crystal; space group; system; method; remark; highest-frequency Γ mode without LO–TO splitting [cm⁻¹]; experiment
C1 N1; Pnnm; -4.5% (010) biaxial strain, out-of-plane dimension fixed; PBEsol; without LO-TO splitting; 1490; unstrained C1 N1 (Pbca): highest zone-centre phonon 2340 cm⁻¹ (20 K, Raman spectroscopy)
Hg2 P4 Pb1 Sn1; I-4; -; r2SCAN; without LO-TO splitting; 328; -
MgNbIrNi; F-43m; -; LDA; without LO-TO splitting; 325; -
Ni1 Pd2 Sc3; P4/mmm; -; HSE03; without LO-TO splitting; 258; -